First-principles data

crystal & symmetry & system & experiment & theory & remark & result \\
\hline
FePt3Co2 & Pmmm & - & - & EAM (force field) & without LO-TO splitting & top zone-centre optical mode 243 cm⁻¹ \\
ordered Hf$_{0.25}$Ti$_{0.75}$O$_2$ & Cmmm, orthorhombic & - & - & DFT-PBEsol & doubtful: it includes the strain energy of another functional's geometry & enthalpy of formation -3.3 eV per atom \\
CdZn5S3Se3 & Cm & -1.5% biaxial strain in the (100) plane & - & PET-OMat-S (machine-learned potential) & - & cell volume per atom 22 Å³/atom \\
Cu3Au-type MnZn$_3$ & - & - & - & PET-OMat-S (machine-learned potential) & not the ground state & structural energy difference relative to the P63/mmc form -28.23 meV atom⁻¹ \\
ordered Ge$_{0.5}$Si$_{0.5}$C & P6$_3$mc, hexagonal & - & - & GW (G0W0@PBE) & - & theoretical E$_g$ (direct) 4.469 eV \\
PbB2SnO6 & R-3 & - & - & PW91 & - & wavenumber of the lowest-lying optical phonon at the Brillouin zone centre (negative if imaginary) 83.35 cm⁻¹ \\
ordered Cd$_{0.5}$Hg$_{0.5}$S$_{0.5}$Te$_{0.5}$ & P3m1, trigonal & - & - & Stillinger-Weber (force field) & - & cell volume per atom 29 Å³/atom \\
L12 AgAu3 & Pm-3m & +1% biaxial strain in the (001) plane & - & EAM (force field) & - & strain energy 0.886 meV atom⁻¹; mean in-plane stress σ$_∥$ (positive = tensile) 0.816 GPa \\
MnSn$_2$ & I4/mcm, tetragonal & biaxially strained by -2.25% in the (100) plane, cell otherwise fixed & - & WC & - & net spin moment 0.6 μ_B/atom \\
ordered Ga$_{0.5}$Al$_{0.5}$N & P3m1, trigonal & - & - & DFT (LDA) & - & theoretical E$_g$ (direct) 2.700 eV \\
Na$_6$Cl$_5$Br & Cmmm, orthorhombic & (010)-plane biaxial strain: -1.5% & - & DFT-PBE & without LO-TO splitting & top zone-centre optical mode 214 cm⁻¹ \\
CdMnTe2 & R3m & - & - & DFT-PBE & not the ground state & largest atomic spin magnetic moment 4.199 μB; structural energy difference relative to the Pmn21 form -0.58 meV atom⁻¹ \\
K2IrF6 & P-3m1 & - & volume 15.00 Å³/atom (diffraction) & DFT-r2SCAN & - & cell volume per atom 15 Å³/atom \\
ordered Sn$_{0.1}$Si$_{0.4}$Ge$_{0.5}$ & R3m, rhombohedral & (10$\bar{1}$0)-plane biaxial strain: -1% & - & GFN1-xTB (tight binding) & - & theoretical E$_g$ 0.0 eV \\
HgZnS2 & R3m & at 4 GPa & - & PET-MAD-S 1.6+D3(BJ) (machine-learned potential) & without LO-TO splitting & top zone-centre optical mode 356 cm⁻¹ \\
ordered Ge$_{0.5}$Sn$_{0.5}$O & P4/nmm, tetragonal & - & - & DFT-PBEsol & - & theoretical E$_g$ 0.4 eV \\
TiNi$_4$Al & F$\bar{4}$3m, cubic & (001)-plane biaxial strain: -2.4% & - & DFT-r2SCAN & - & calculated density 7.333 g/cm³; average nearest-neighbour interatomic distance 2.405 Å; shortest Ni–neighbor distance in the first coordination shell 2.267 Å; longest center-to-vertex distance in the Ni coordination polyhedron 2.337 Å; lattice strain perpendicular to the (001) planes 2.710 % \\
CdSeO$_3$ & Pnma, orthorhombic & strained +1.12% in shear between [010] and [100] & - & DFT-PBEsol & - & theoretical E$_g$ 3.2 eV \\
ordered In$_{0.5}$Al$_{1.5}$O$_3$ & R3, rhombohedral & - & - & DFT-PBEsol & - & wavenumber of the lowest-lying optical phonon at the Brillouin zone centre (negative if imaginary) 175.8 cm⁻¹; one-third of the trace of the high-frequency dielectric tensor 3.701; long-wavelength index of refraction (isotropic average) 1.924; optical birefringence (extraordinary minus ordinary) -0.029 \\
ordered InP$_{0.2}$As$_{0.6}$Sb$_{0.2}$ & R3m, rhombohedral & - & - & SevenNet-l3i5 (machine-learned potential) & without LO-TO splitting & top zone-centre optical mode 302 cm⁻¹ \\
Ga2PAs & P3m1 & - & Ga2PAs (alloy, F-43m): band gap 2.0 eV (300 K) & DFT-HSE06 & - & theoretical E$_g$ 1.4 eV \\
LiFe$_6$Ge$_4$ & R$\bar{3}$m, rhombohedral & - & - & DFT-PBEsol & - & net spin moment 0.8 μ_B/atom \\
GaSb$_3$As$_4$ & R3m, rhombohedral & - & - & DFT (LDA) & - & enthalpy of formation 0.1 eV per atom \\
Ta$_2$ZnSn & Pmmm, orthorhombic & (001)-plane biaxial strain: -0.8% & - & PET-OMAD-S (machine-learned potential) & - & cell volume per atom 17 Å³/atom \\
RuCoSi$_2$ & P4/mmm, tetragonal & - & - & PET-OMat-S (machine-learned potential) & without LO-TO splitting & top zone-centre optical mode 455 cm⁻¹ \\
Ge$_5$C$_3$ & Amm2, orthorhombic & - & - & DFT-PBE & - & wavenumber of the lowest-lying optical phonon at the Brillouin zone centre (negative if imaginary) -589.0 cm⁻¹ \\
Cr2SnO6 & Aea2 & - & - & PBE+U & - & largest atomic spin magnetic moment 2.330 μB \\
PbSnOCl2 & Pmmn & - & - & SevenNet-0 (machine-learned potential) & - & enthalpy of formation -1.2 eV per atom \\
ZrSiC2 & R3m & - & - & PET-MAD-S 1.6 (machine-learned potential) & doubtful: the cell is unstable against strain in DFT & elastic modulus C$_{44}$ 28.05 GPa; Hill-averaged Poisson ratio 0.329; polycrystalline longitudinal sound velocity 7.321 km s⁻¹; transverse acoustic velocity v$_T$ in polycrystalline form 3.700 km s⁻¹; Debye temperature from elastic constants 520.0 K \\
TiWRuAg & P4mm, tetragonal & - & - & PET-OMat-S (machine-learned potential) & - & enthalpy of formation 0.0 eV per atom \\
fluorite MgF2 & Fm-3m & - & MgF2 (P42/mnm): band gap 12.2 eV & GW (G0W0@PBE) & - & theoretical E$_g$ (direct) 10.64 eV \\
Cd2ZnTe3 & Cm & - & - & DFT-PBE & - & transverse acoustic velocity v$_T$ in polycrystalline form 1.681 km s⁻¹; Debye temperature from elastic constants 173.0 K \\